When FeIrNiGa (space group No. 216) is calculated with r2SCAN+rVV10, the calculated E_g is 0.00 eV.
We ran DFT-r2SCAN on ordered ScSn0.75Ge0.25 (space group No. 25) and found that its volume per atom is 22.7 Å^3/atom.
As measured, SnSe2 (P-3m1) has a volume of 25.74 Å³/atom (diffraction). We ran HSE06+D3 on SnSe2 (space group P21/c) and found that its volume per atom is 33.5 Å^3/atom.
We ran BEEF-vdW on Cu2TiSeTe2 (space group No. 36) and found that its volume per atom is 22.6 Å^3/atom.
We ran PET-OMat-S (machine-learned potential) on BaMg2Cd3 (space group No. 123) and found that its incompressibility is 30 GPa.
We ran DFT-HSE06 on Zn3HgSe2Te2 (space group Amm2) (on the lattice of Cd3HgSe2Te2) and found that its calculated E_g is 0.77 eV.
We ran DFT-r2SCAN on MnPdP (space group No. 59) (moments aligned ↑↑↓↓) and found that its calculated E_g is 0.00 eV.
When Ta3Au5 (space group P4/mmm) is calculated with DFT-r2SCAN, the volume per atom is 17.5 Å^3/atom.
When ordered Hf0.5Ti1.5N (space group No. 99) (under uniaxial strain of +2.25% in the [001] direction, other dimensions fixed) is calculated with vdW-DF3-opt2, the N(E) within ~0.2 eV of E_F is 0.510 states/eV per atom.
As measured, ZrPd2In (Fm-3m) has a Debye temperature of 221 K (polycrystal, calorimetric, T^3 term of low-temperature heat capacity in 5 kOe). When ZrPd2In (space group P4/mmm) is calculated with vdW-DF-cx, the θ_D from the mean sound velocity is 249.1 K.
When Mg4NiRhFe2Sb4 (space group I222) is calculated with DFT-PBEsol, the magnetization M is 0.36 μB/atom.
We ran HSE12 on V4CdO10 (space group Amm2) (+1.5% uniaxial strain along [001]) and found that its magnetization M is 0.13 μB/atom.